First-principles data

- trigonal Hf6O [P-31m, trigonal]: PBEsol mean atomic volume 18.8 Å³ per atom
- monoclinic Y2GeSiO7 [Cm, monoclinic], -0.5% (010) biaxial strain: PBE mean atomic volume 13.8 Å³ per atom
- monoclinic ScVMo2 [P2/m, monoclinic]: SevenNet-l3i5 (machine-learned potential) mean atomic volume 16.2 Å³ per atom
- orthorhombic ZrTiO4 (zirconium titanate) [Pmmn, orthorhombic]: PBE mean atomic volume 10.9 Å³ per atom
- trigonal Al3NP2 [P3m1, trigonal], -1.5% (0001) biaxial strain: r2SCAN mean atomic volume 16.5 Å³ per atom
- hexagonal InS (indium(II) sulfide) [P6_3/mmc, hexagonal], NiAs-type before relaxation: PBE+D3(BJ) mean atomic volume 22.2 Å³ per atom; vs expt.: InS (Pnnm): volume 23.29 Å³/atom (diffraction)
- β-moly disilicide: PBEsol mean atomic volume 13.2 Å³ per atom; vs expt.: MoSi2 (I4/mmm): volume 13.42 Å³/atom (diffraction)
- rhombohedral LaAgO2 [R-3m, rhombohedral]: MS2 mean atomic volume 19.3 Å³ per atom